[revPBE] cadmium zinc telluride (CdZnTe2) (space group P3m1, trigonal): calculated widest band gap in the vicinity of the Fermi level = 0.929 eV, calculated HOMO-LUMO energy gap ΔEHL = 0.929 eV
[PBE] wurtzite ZnSe (space group P63mc, hexagonal), Sb replacing Se, (0001)-oriented, in-plane biaxial strain of +2%, 1 of 18 sites doped: calculated widest band gap in the vicinity of the Fermi level = 0.786 eV, calculated HOMO-LUMO energy gap ΔEHL = 0.000 eV [measured: undoped ZnSe (wurtzite, P63mc): band gap = 2.8 eV (300 K, direct)]
[r2SCAN] tungsten molybdenum oxide (WMoO6) (space group Pm, monoclinic), Ta replacing W, 1-in-4 replacement: calculated widest band gap in the vicinity of the Fermi level = 0.992 eV, calculated HOMO-LUMO energy gap ΔEHL = 0.658 eV
[PBE] YInO3 (space group R32), P substituting for O (site 1 of 2), 1 in 18: calculated widest band gap in the vicinity of the Fermi level = 0.342 eV, calculated HOMO-LUMO energy gap ΔEHL = 0.204 eV [measured: undoped YInO3 (P63cm): band gap = 3.8 eV (powder, diffuse reflectance edge)]
[LDA] indium gallium oxide (InGaO3) (space group R32, rhombohedral), neutral Ga-on-In antisite defect, supercell of 40 atoms: calculated widest band gap in the vicinity of the Fermi level = 1.329 eV, calculated HOMO-LUMO energy gap ΔEHL = 1.329 eV [measured: undoped InGaO3 (β-Ga2O3 type, C2/m): band gap = 3.3 eV (approximate)]
[SCAN] Al3NO3 (space group R-3m, rhombohedral), neutral native N interstitial, supercell of 28 atoms: calculated widest band gap in the vicinity of the Fermi level = 1.807 eV, calculated HOMO-LUMO energy gap ΔEHL = 1.807 eV
[PBE] rutile GeO2, neutral Ge vacancy, supercell of 24 atoms (remark: doubtful: the moment doesn't fit the electron count, so bands are partly filled on this k-mesh): calculated widest band gap in the vicinity of the Fermi level = 1.605 eV, calculated HOMO-LUMO energy gap ΔEHL = 0.000 eV [measured: undoped GeO2 (rutile, P42/mnm): band gap = 4.68 eV]
[WC] magnesium cadmium zinc telluride (Mg2Cd2ZnTe5) (space group Cm, monoclinic): calculated widest band gap in the vicinity of the Fermi level = 1.238 eV, calculated HOMO-LUMO energy gap ΔEHL = 1.238 eV